crystal & symmetry & system & functional & remark & result & experiment \\
\hline
B27 TiSi & - & - & r2SCAN & - & volume 15 Å³/atom & - \\
cubic YCu & Pm-3m & - & PET-OMAD-S (machine-learned potential) & - & bulk modulus 72 GPa & bulk modulus = 70.1 GPa (single crystal, from measured single-crystal elastic constants) \\
L12 MnNi3(111) surface & Pm-3m & 6.2 Å thick film & PBE & - & work function 4.8 eV & - \\
K4ZnP2 & R-3m & (11-20) surface, 5.6 Å film & PBE & doubtful: it includes the strain energy of another functional's geometry & surface energy 0.3 J/m2 & - \\
quartz (SiO2) & P3221 & - & SevenNet-0 (machine-learned potential) & - & volume 13 Å³/atom & volume = 12.62 Å³/atom (diffraction) \\
ZrTiSi4 & Amm2 & - & PBE & - & formation energy -0.6 eV/atom & - \\
fluorite CdF2(111) surface & - & 9.5 Å thick film & PBE & - & surface energy 0.3 J/m2 & - \\
tetragonal Nb3B2(100) surface & P4/mbm & 6.2 Å thick film & PBE & - & work function 3.9 eV & Nb3B2 (P4/mbm): work function = 3.35 eV (extrapolated to 0 K from linear high-temperature dependence) \\
monoclinic ordered W0.5Mo0.5S2 & Cm & free-standing 2D crystal, layer count 1 & LDA & - & electron affinity 4.3 eV & - \\
trigonal Al6As2PSb3 & P31m & - & PBE & - & volume 26 Å³/atom & - \\
trigonal Cu2AsBr(11-20) surface & P3m1 & 5.3 Å thick film & PET-OMAD-S (machine-learned potential) & - & surface energy 0.0 J/m2 & - \\
trigonal SrZn2Sb2 & P-3m1 & - & r2SCAN & - & lattice constant a 4.509 Å; lattice constant c 7.731 Å & a = 4.5, c = 7.716 Å (diffraction) \\
trigonal ordered Ge0.5SiSn0.5C & P3m1 & - & PBEsol & doubtful: it includes the strain energy of another functional's geometry & formation energy 0.4 eV/atom & - \\
monoclinic Ag5Al & P2/m & - & LDA & doubtful: it includes the strain energy of another functional's geometry & formation energy 0.0 eV/atom & - \\
monoclinic Sr2LaTaAs4(100) surface & C2/m & 7.1 Å thick film & r2SCAN & - & work function 1.9 eV & - \\
cubic LiPd2Sb & Fm-3m & neutral lithium monovacancy (V_Li), supercell size: 32 atoms & LDA & - & density of states within about 0.4 eV of the Fermi level 0.450 states/eV per atom & - \\
tetragonal ordered Hf0.5Zr0.5O2(110) surface & I41/a & 3.6 Å thick film & PBE & - & electron affinity 2.5 eV & - \\
monoclinic ordered Cd0.75Hg0.25Se & Pc & - & PBEsol & - & volume 28 Å³/atom & - \\
YScAl2O6 & Imm2 & - & SevenNet-l3i5 (machine-learned potential) & - & highest zone-centre vibration of the computed cell 724.8 cm⁻¹ & - \\
monoclinic Ge4N4OS & Cm & neutral native germanium interstitial (Ge_i), relative to the pure elements, supercell of 30 atoms & PBE+D3(BJ) & doubtful: it includes the strain energy of another functional's geometry & formation energy 2.8 eV & - \\
rocksalt ZnO(001) surface & Fm-3m & 8.5 Å thick film & PBE & - & electron affinity 4.3 eV & ZnO (P63mc): electron affinity = 4.3 eV (n-type) \\
trigonal MgCdZnO3 & P3m1 & - & PBE & - & shear modulus (Hill average) 32.81 GPa; Young's modulus (Hill average) 89.38 GPa; elastic constant C11 158.9 GPa; elastic constant C12 78.70 GPa; elastic constant C13 73.74 GPa & - \\
tetragonal Ge2CO2 & I-4m2 & free-standing 2D crystal, 5-layer-thick film & r2SCAN+D3(BJ) & - & mean distance to the nearest neighbour 1.830 Å; height between the outermost atoms 28.38 Å; mean spacing of the layers 6.067 Å & - \\
orthorhombic TiTaSi4 & F222 & neutral titanium monovacancy (V_Ti), supercell size: 36 atoms & PBEsol & - & density of states within about 0.4 eV of the Fermi level 0.302 states/eV per atom & - \\